Simulation summary

Compound  Symmetry  Case  Functional  Remark  Result  experiment
ZnBeCu₄Ge₂Se₆Te₂  Pm  +0.8% (001) biaxial strain  PET-OMat-S (machine-learned potential)  -  volume 23.2 Å³/atom  -
PdMnFe₂  Fm3̄m  under 15 GPa pressure  MS-PBEl  -  magnetic moment 1.99 μB/atom  -
BiSnAg₂In  C2/m  -  GGA-PBEsol  -  lowest optical phonon at the zone centre (negative if imaginary) 23.74 cm⁻¹  -
Co₅Cr  Amm2  -  MEAM (force field)  without LO-TO splitting  highest zone-center phonon 260 cm-1  -
L12 SnPt₃  -  +2% strain along [111], no Poisson relaxation  GGA-PBEsol  -  density of states within about 0.2 eV of the Fermi level 0.312 states/eV per atom; mean Fermi velocity 2.981 10⁵ m/s; energy relative to the unstrained cell 6.202 meV/atom; uniaxial stress, positive in tension 6.046 GPa  -
TaSrNO₂  Pmc2₁  +2% strain applied along the [010] axis  GGA-PBEsol  -  median energy of the optical transitions 5.584 eV; energy relative to the unstrained cell 3.682 meV/atom; uniaxial stress, positive in tension 4.524 GPa  -
SnC  R3m  -  r2SCAN meta-GGA  -  formation energy 0.70 eV/atom  -
Na2WBr6  Fm-3m  -  GGA-PBEsol  -  volume 28.4 Å³/atom  -
HgGaAlSe3Te  P1  -  HSE06 hybrid DFT  -  formation energy -0.65 eV/atom  -
RbGeCl3  R-3  -  GGA-PBEsol  doubtful: two programs disagree under PBEsol  volume 34.1 Å³/atom  RbGeCl3 (P21/m): volume 30.86 Å³/atom (diffraction)
GdCaSeS  P4mm  -  r2SCAN meta-GGA  not the ground state  lowest optical phonon at the zone centre (negative if imaginary) 53.92 cm⁻¹  -
PdNi₂Co₄Fe  Pm  -  AM05  -  density of states within about 0.2 eV of the Fermi level 1.071 states/eV per atom; spin polarisation near the Fermi level -71.90 %; largest spin moment on one atom 2.675 μB  -